Computed values

Compound, Space group, Case, Theory, Remark, Result, measured
Cu4La3P4O2, "I4/mmm, tetragonal", -, r²SCAN, -, a 4.040 Å; unit cell dimension c 26.93 Å, "a = 4.033, c = 26.765 Å"
α-quartz silicon dioxide, "P3_221, trigonal", "point defect Na_Si, 16.7% Na", r²SCAN, doubtful: the cell's symmetry or starting geometry may have kept it from a lower structure, a 4.890 Å; unit cell dimension c 6.280 Å; mean dopant–neighbour distance over the 4 closest atoms 2.298 Å; volume change per atom 14.31 %, -
InAl3PAs3, R3m, "Cd substituting for In, 1 in 4", r²SCAN, -, a 4.044 Å; unit cell dimension c 39.88 Å; mean dopant–neighbour distance over the 4 closest atoms 2.549 Å; volume change per atom -0.172 %, -
AlFe2Ba3O9, "P-3m1, trigonal", "point defect Sr_Ba (site 2 of 2), 1 in 9", r²SCAN, -, a 5.550 Å; unit cell dimension c 6.815 Å; mean dopant–neighbour distance over the 12 closest atoms 2.725 Å; volume change per atom 1.126 %, -